DFT results

- monoclinic K<sub>2</sub>SnBr<sub>6</sub>: r2SCAN r2SCAN gap without the coupling 2.15 eV
- C<sub>11</sub>H<sub>11</sub>N<sub>3</sub> [C2, no. 5]: r2SCAN r2SCAN gap without the coupling 2.18 eV
- SrPt<sub>4</sub>P<sub>6</sub> [C2/c, no. 15]: r2SCAN r2SCAN gap without the coupling 0.53 eV
- Tl<sub>2</sub>AgI<sub>3</sub> [R-3, no. 148]: r2SCAN r2SCAN gap without the coupling 2.65 eV
- F₇KRb₂Zn₂ [No. 139]: r2SCAN r2SCAN gap without the coupling 4.93 eV
- BiSe<sub>2</sub> [C2/m, no. 12]: r2SCAN r2SCAN gap without the coupling 0.47 eV
- Ba<sub>3</sub>WO<sub>6</sub> [P-1, no. 2]: r2SCAN r2SCAN gap without the coupling 3.30 eV
- C<sub>4</sub>H<sub>10</sub>K<sub>2</sub>O<sub>12</sub>P<sub>4</sub>Zn<sub>2</sub> [P-1, no. 2]: r2SCAN r2SCAN gap without the coupling 5.61 eV
- C<sub>16</sub>H<sub>20</sub>S<sub>2</sub>Si<sub>2</sub> [P2<sub>1</sub>/c, no. 14]: r2SCAN r2SCAN gap without the coupling 2.42 eV
- Ga<sub>2</sub>Te<sub>3</sub> [P2<sub>1</sub>/c, no. 14]: r2SCAN r2SCAN gap without the coupling 1.15 eV; vs experimental value: Ga2Te3 (sphalerite type, F-43m): band gap = 1.1 eV
- K2TlGaF6 [R-3]: r2SCAN r2SCAN gap without the coupling 5.12 eV
- La<sub>2</sub>BiO<sub>5</sub> [C2, no. 5]: r2SCAN r2SCAN gap without the coupling 1.30 eV
- CaBiO<sub>3</sub> [C2/c, no. 15]: r2SCAN r2SCAN gap without the coupling 1.28 eV
- LuTeBr [Pmmn]: r2SCAN r2SCAN gap without the coupling 1.52 eV
- ZrBr<sub>4</sub> [P2/c, no. 13]: r2SCAN r2SCAN gap without the coupling 3.09 eV
- Ag3SbTe3 [R-3]: r2SCAN r2SCAN gap without the coupling 0.66 eV
- C<sub>13</sub>H<sub>7</sub>F<sub>4</sub>N [P2<sub>1</sub>, no. 4]: r2SCAN r2SCAN gap without the coupling 2.32 eV
- C<sub>8</sub>H<sub>18</sub>N<sub>2</sub>NiS<sub>2</sub> [Pc, no. 7]: r2SCAN r2SCAN gap without the coupling 1.81 eV
- Cs<sub>3</sub>PdF<sub>5</sub> [P4/mbm, no. 127]: r2SCAN r2SCAN gap without the coupling 2.79 eV
- brucite (Mg(OH)<sub>2</sub>): r2SCAN r2SCAN gap without the coupling 5.32 eV
- LaZrO<sub>2</sub>N [Pnma, no. 62]: r2SCAN r2SCAN gap without the coupling 2.06 eV; vs experimental value: band gap = 2.8 eV
- BaSr3S4 [P4/mmm]: r2SCAN r2SCAN gap without the coupling 2.71 eV
- YAg<sub>3</sub>P<sub>2</sub>S<sub>8</sub> [C2/c, no. 15]: r2SCAN r2SCAN gap without the coupling 2.28 eV
- BaLaBi<sub>2</sub>Se<sub>6</sub> [P2<sub>1</sub>/c, no. 14]: r2SCAN r2SCAN gap without the coupling 0.57 eV